DFT results

According to PBEsol, CaPd2SiP (I4mm) has an electronic DOS in a window of about ±0.4 eV centered on the Fermi energy of 0.444 states/eV per atom.
At the LDA level, Pd2B (I4/mcm) shows an electronic DOS in a window of about ±0.4 eV centered on the Fermi energy of 0.393 states/eV per atom.
At the PBEsol+SOC level, Pt2NiGa (#139) shows an electronic DOS in a window of about ±0.4 eV centered on the Fermi energy of 0.979 states/eV per atom, a maximum local spin moment of 0.211 μ_B and a largest single-atom μ_orb (magnitude) of 0.017 μ_B.
According to BLYP, MoWAl10 (P312) (1 + 1 superlattice) has an electronic DOS in a window of about ±0.4 eV centered on the Fermi energy of 0.203 states/eV per atom.
According to LDA, MnPd4Cu3 (#123) has an electronic DOS in a window of about ±0.4 eV centered on the Fermi energy of 0.535 states/eV per atom, a spin polarization near E_F of 19.25 % and a maximum local spin moment of 3.583 μ_B.
At the HSE06 level, B2 MgLi shows an electronic DOS in a window of about ±0.4 eV centered on the Fermi energy of 0.355 states/eV per atom.
Experimentally, Ni (Fm-3m) has an ordered moment of 0.62 μB (for Ni, neutron scattering). At the r²SCAN level, hcp Ni shows an electronic DOS in a window of about ±0.4 eV centered on the Fermi energy of 1.516 states/eV per atom, a spin polarization near E_F of -81.58 % and a maximum local spin moment of 0.738 μ_B.
At the HSE06 level, Au2MnRhS4 (#3) (1 + 1 superlattice) (remark: doubtful: the cell isn't fully relaxed) shows an electronic DOS in a window of about ±0.4 eV centered on the Fermi energy of 0.156 states/eV per atom, a spin polarization near E_F of 99.30 % and a maximum local spin moment of 3.899 μ_B.
According to MS2, ZrHf2Se (#63) has an electronic DOS in a window of about ±0.4 eV centered on the Fermi energy of 0.613 states/eV per atom.
Experiment gives MnSe2 (cubic, Pa-3) an ordered moment of 5 μB (for Mn, 4.2 K). At the r²SCAN level, 1T-MnSe2 shows an electronic DOS in a window of about ±0.4 eV centered on the Fermi energy of 0.266 states/eV per atom, a spin polarization near E_F of 75.29 % and a maximum local spin moment of 3.351 μ_B.
According to PBEsol, Ba3Ca3S5 (#8) (1 + 1 superlattice) has an electronic DOS in a window of about ±0.4 eV centered on the Fermi energy of 0.419 states/eV per atom.
According to PBEsol, NiAgIn4 (#127) (2 + 2 superlattice) has an electronic DOS in a window of about ±0.4 eV centered on the Fermi energy of 0.432 states/eV per atom.
According to LDA, Co3Ga (#139) has an electronic DOS in a window of about ±0.4 eV centered on the Fermi energy of 1.465 states/eV per atom, a spin polarization near E_F of -48.82 % and a maximum local spin moment of 1.394 μ_B.
According to LDA, Zr4Mn3Rh (P4/mmm) has an electronic DOS in a window of about ±0.4 eV centered on the Fermi energy of 1.167 states/eV per atom and a spin polarization near E_F of -39.90 %.
According to M11-L, Li2RuIrNi2Ga2 (P-4m2) (2 + 2 superlattice) has an electronic DOS in a window of about ±0.4 eV centered on the Fermi energy of 0.438 states/eV per atom.
At the SG4 level, Au3InSb2 (#139) shows an electronic DOS in a window of about ±0.4 eV centered on the Fermi energy of 0.428 states/eV per atom.